Measurements on MgTe (P63mc) find a volume of 32.42 Å³/atom (diffraction). We ran GGA-PBEsol on rock salt MgTe and found that its cell volume per atom is 25.7 Å^3/atom. When a 2D slab of ordered In<sub>0.75</sub>Ga<sub>0.25</sub>Se (biaxial strain ε<sub>∥</sub> = +2%) is calculated with HSE06@PBE, the ionization energy is 6.27 eV. When MgAu2Al (space group P63/mmc) is calculated with MACE-MPA-0 (machine-learned potential), the cell volume per atom is 18.2 Å^3/atom. When a 2D slab of C (-1.5% uniaxial strain along the shortest lattice vector) is calculated with GGA-PBE (remark: doubtful), the work function is 4.18 eV. We ran DFT-LDA on BN (space group Fmm2, no. 42) (biaxially strained by -2.4% in the (010) plane) and found that its E<sub>strained</sub> − E<sub>unstrained</sub> is 37.77 meV atom⁻¹ and its average in-plane stress (tensile positive) is -30.34 GPa. When ordered Ge<sub>0.1</sub>Si<sub>0.9</sub> (space group I-4, no. 82) (biaxially strained by -0.8% in the (001) plane) is calculated with GGA-PBEsol, the strain perpendicular to the (001) plane is 0.623 %. When HfN (space group F-43m, no. 216) (+2.4% biaxial strain parallel to (001), zero out-of-plane strain) is calculated with GGA-PBE, the electronic density of states near the Fermi level (within about 0.2 eV) is 0.340 states/eV per atom, the Fermi-surface average of v<sub>F</sub> is 7.189 10⁵ m/s, the E<sub>strained</sub> − E<sub>unstrained</sub> is 22.02 meV atom⁻¹ and the average in-plane stress (tensile positive) is 9.618 GPa. When ordered Al<sub>0.75</sub>In<sub>0.25</sub>N (space group Amm2, no. 38) (ordered variant in Ima2) is calculated with SevenNet-l3i5+D3(BJ) (machine-learned potential), the ΔE vs. P-43m order is 27.41 meV atom⁻¹. We ran HSE06@PBE on ordered Mg<sub>0.25</sub>Zn<sub>0.75</sub>S<sub>0.5</sub>Se<sub>0.5</sub> (space group P3m1, no. 156) and found that its theoretical bandgap is 2.85 eV. Measurements on unstrained O4SnSr2 (Cmce) find an optical gap of 4.6 eV (roughly, at an unstated temperature, by optical absorption). We ran GGA-PBEsol on Ruddlesden-Popper O<sub>4</sub>SnSr<sub>2</sub> (space group I4/mmm, no. 139) (constrained to the Sr<sub>2</sub>ZrO<sub>4</sub> lattice) and found that its theoretical E<sub>g</sub>^dir is 2.924 eV. When BaSrTi2O6 (space group Fm-3m) (+0.75% biaxial strain in the (001) plane) is calculated with GGA-PBEsol, the cell volume per atom is 12.3 Å^3/atom. When ClFLi<sub>2</sub> (space group P4/mmm, no. 123) (+3% [100] uniaxial strain, lateral dimensions fixed) is calculated with PBE+D3(BJ) (remark: doubtful; without LO-TO splitting), the top zone-centre optical mode is 526 cm^-1. When Eu<sub>2</sub>In<sub>8</sub>Ni (space group P4/mmm, no. 123) is calculated with PBE+U, the formation energy from the elements is -0.30 eV per atom. We ran PET-OMat-S (machine-learned potential) on GeSb<sub>2</sub>Se<sub>4</sub> (space group I-4m2, no. 119) (at 2 gigapascals) and found that its cell volume per atom is 25.8 Å^3/atom. When BaTe<sub>2</sub> (space group I4/mcm, no. 140) is calculated with PET-OMAD-S (machine-learned potential), the lowest zone-center optical phonon frequency (negative if imaginary) is -31.30 cm^-1. We ran GGA-PBEsol on YScIn2N4 (space group Pmmm) (+3% uniaxial strain along [001], other dimensions held) and found that its average nearest-neighbor distance is 2.323 angstrom, its minimum first-shell distance around N is 2.294 angstrom and its maximum distance from N to its first-shell neighbors is 2.429 angstrom.